Calculated properties

With HSE, we obtain for In4AsN2P [Cm] a volume of 20.6 Å³/atom.

With r²SCAN, we obtain for intermetallic Hf5Ni3 [P4/mmm] a volume of 17.4 Å³/atom.

Calculations on Rb2TiCl4Br2 [I4/mmm] with GGA-PBEsol yield a volume of 28.6 Å³/atom.

Calculations on K2HgSnSe4 (potassium mercury tin selenide) [I-42m] (+3% biaxial strain in the (001) plane) with PBEsol+D3(BJ) yield a volume of 27.1 Å³/atom. Measurements on unstrained K2HgSnSe4 (I-42m) find a volume of 28.27 Å³/atom (diffraction).